Computed values

| Compound | Symmetry | Case | Method | Result | experiment |
|---|---|---|---|---|---|
| INpO | P4/nmm | - | LDA+U | average volume per atom 23.8 Å³/atom | volume 25.14 Å³/atom (diffraction) |
| BaCoSn3 | I4mm | under +2.4% shear between [110] and [001] | r2SCAN | electronic DOS in a window of about ±0.2 eV centered on the Fermi energy 0.492 states/eV per atom; total energy per atom referenced to zero strain 1.399 meV atom⁻¹; τ 0.740 GPa | - |